r2SCAN predicts that BZBP (space group #31) has an effective hole mass parallel to b of 12 m0, a hole effective mass along the a axis of 34 m0 and a hole effective mass along the c axis of 49 m0.
r2SCAN gives Mg2Zn3 (space group Cmce) a Bader partial charge averaged over Mg sites of 1.51 e and a Bader partial charge averaged over Zn sites of -1.01 e.
r2SCAN gives Fe$_2$NiCu (space group Pmmm, no. 47) a spectral extent of optical hyperbolicity of 0.00 eV and a mean imaginary dielectric constant ε₂ due to interband transitions at wavelengths of 800 to 2500 nm of 22.
r2SCAN gives Cs$_2$NaIrH$_6$ (space group P$\bar{3}$m1, no. 164) a nearest-neighbour bond length d(Ir–H) of 1.69 Å, a nearest-neighbour bond length d(Na–H) of 2.32 Å and a nearest-neighbour bond length d(Cs–H) of 3.09 Å.
r2SCAN predicts that Hg$_2$Tl$_7$ (space group P$\bar{3}$m1, no. 164) has a density of states at the Fermi energy of 0.39 per eV per atom.
r²SCAN+rVV10 predicts that AuAlS$_2$ (space group Pccm, no. 49) has a Bader partial charge averaged over Au sites of 0.15 e, a Bader partial charge averaged over Al sites of 2.33 e and a Bader partial charge averaged over S sites of -1.24 e.
HSE06 predicts that C$_{17}$H$_{13}$FO$_4$S (space group P$\bar{1}$, no. 2) has a calculated VBM–CBM gap of 2.87 eV.
r²SCAN+rVV10 gives La4Bi2Te (space group I-42d) a Bader partial charge averaged over La sites of 1.24 e, a Bader partial charge averaged over Bi sites of -1.70 e and a Bader partial charge averaged over Te sites of -1.55 e.
r2SCAN gives La$_2$RhSn$_3$ (space group Cm, no. 8) an EFG V$_{zz}$ (Rh) of -3.53 ×10²¹ V/m² and a (V$_{xx}$ − V$_{yy}$)/V$_{zz}$ at the Rh site of 0.57.
r2SCAN predicts that the 119Sn Mössbauer spectrum of Ba$_2$LaPd$_4$Sn$_3$ (space group P$\bar{4}$m2, no. 115) has a ⟨δ⟩ relative to CaSnO$_3$ or SnO$_2$ of 1.85 mm/s.
r²SCAN+rVV10 gives monoclinic GeAs an electron effective mass along [010] of 0.12 m0, a m$_e$* (24° from a*) of 0.13 m0 and an effective mass m$_n$* for electrons 24° away from the c axis of 0.34 m0. When GeAs (C2/m) is measured, the electron mass is 0.55 m_e (single crystal, heavy holes, 120 K, time-resolved ARPES).
r²SCAN+rVV10 predicts that C$_{10}$H$_{20}$I$_8$S$_4$ (space group P$\bar{1}$, no. 2) has an energy separation between the two highest valence bands of 0.12 eV.